[WC] MoSi4Ti2Zr in Pm, -3% uniaxial strain along [001], other dimensions held: mean density of states in a window of roughly ±0.2 eV centred on E_F = 0.566 states/eV per atom
[r2SCAN] cubic NbO3Sr: atomic volume = 13.2 Å³ per atom [measured: NbO3Sr (Pnma): volume = 13.07 Å³/atom (diffraction)]
[PBE] spinel Sn3N4 in Fd-3m, +5.4% shear strain between [110] and [001]: ΔE vs. the undeformed cell = 15.44 meV/atom, σ_shear = 6.660 GPa
[PBE] α-O3W in P4/nmm (remark: doubtful): direction-averaged hole mass m_h (harmonic mean) = 1.654 m0
[PBE0] AsIn2P in R3m: calculated band gap = 1.21 eV
[revPBE] simple cubic Sb: average electron speed at the Fermi level = 15.44 10⁵ m/s
[LAK] GeIn2MgO6 in P-6m2, at 2 GPa: calculated band gap = 0.63 eV
[SCAN] O5TiW in I4mm (remark: doubtful): conduction-band effective mass = 0.42 m0
[LDA] CuO2Sn in P4mm (remark: doubtful: it relaxed to a cell whose proportions differ from the given one's by over 8%): atomic volume = 13.7 Å³ per atom
[PBEsol] GaN3Sc2 in P-3m1, -1.6% uniaxial strain along [11-20]: calculated direct band gap = 1.815 eV
[PET-OMat-S (machine-learned potential)] Co6PtNi in P-6m2: atomic volume = 11.5 Å³ per atom
[PBE] Cl3P3Sb2V2 in Pmm2, at 2 GPa: mean density of states in a window of roughly ±0.2 eV centred on E_F = 0.682 states/eV per atom, DOS spin polarization near E_F = 33.28 %, largest on-site spin moment = 1.535 μB